First-principles data

Formula, Symmetry, System, Functional, Result, experimental value
beta-silicon nitride, -, (0001) plane strained biaxially by -0.75%, HSE06@PBE, computed smallest direct gap 5.904 eV, "unstrained Si3N4 (γ, spinel, Fd-3m): band gap = 5.05 eV"
Se8TiWZr2, -, sheet, hybrid DFT (HSE06), computed Eg 0.00 eV, -
2H delafossite copper gallium oxide, -, (0001) plane strained biaxially by +3%, GW (G0W0@PBE), computed smallest direct gap 2.505 eV, "unstrained CuGaO2 (Pna21): band gap = 1.47 eV (powder, diffuse reflectance absorption edge)"
Cu, Fm-3m, -, DFT-LDA, mean density of states in a window of roughly ±0.2 eV centred on EF 0.286 states/eV per atom; mean magnitude of the group velocity on the Fermi surface 11.29 10⁵ m/s; Hill shear modulus 61.17 GPa; Young's modulus (Voigt–Reuss–Hill average) 164.8 GPa; elastic constant C11 221.8 GPa; elastic constant C12 159.0 GPa, "shear modulus = 47 GPa (298 K), Young's modulus = 117 GPa (bulk material), C11 = 167 GPa (fcc, 300 K, electromagnetic acoustic resonance), C12 = 121 GPa (fcc, single crystal)"
hawleyite (cadmium sulphide), -, -, DFT (PBE), directionally averaged hole effective mass (harmonic mean) 0.288 m_e, "CdS (wurtzite, P63mc): hole mass = 0.8 m_e"
hexagonal AgCaGe, "P-62m, no. 189", "under biaxial strain of +1.5% in the (0001) plane, other dimensions fixed", vdW-DF-C09, mean density of states in a window of roughly ±0.2 eV centred on EF 0.563 states/eV per atom; strain energy Es 4.846 meV atom⁻¹; average in-plane stress (tensile positive) 2.160 GPa, -
Hg2Cd2S3Se, P3m1, -, PBE+D3, min. optical phonon freq. at Γ (imag. as negative) 19.93 1/cm, -
Cr4S3Se3, R3, "+1.6% uniaxial strain along [0001], other dimensions held", DFT (r2SCAN), directionally averaged hole effective mass (harmonic mean) 0.320 m_e; largest on-site spin moment 2.992 μ_B; strain energy Es 1.505 meV atom⁻¹; applied uniaxial stress (σ > 0 for tension) 1.656 GPa, -
tetragonal AsAuCs2I6, "P4/mmm, no. 123", in the Cs2AuSbI6 lattice, DFT (r2SCAN), average nearest-neighbour interatomic distance 3.167 Å; ⟨d⟩ from the As site to its 6 NNs 2.932 Å, -
Y3GaN4, R-3m, on the lattice of Y3ScN4, DFT (PBEsol), elastic constant C11 267.4 GPa; elastic constant C12 127.3 GPa; elastic constant C13 63.66 GPa; elastic constant C33 318.0 GPa; elastic constant C44 48.47 GPa, -
GeSi4C4Sn, R3m, -0.8% biaxial strain in the (0001) plane, DFT (PBE), lattice parameter a 3.270 Å; length of lattice vector c 42.66 Å; calculated density 4.435 g/cm³; average nearest-neighbour interatomic distance 1.964 Å; d_min(Si–first shell) 1.846 Å; longest Si–neighbour distance in the first coordination sphere 1.980 Å, -
WCrO4, Cmmm, +0.5% uniaxial strain along [001], DFT (PBE), cell volume per atom 10.7 Å3/atom, -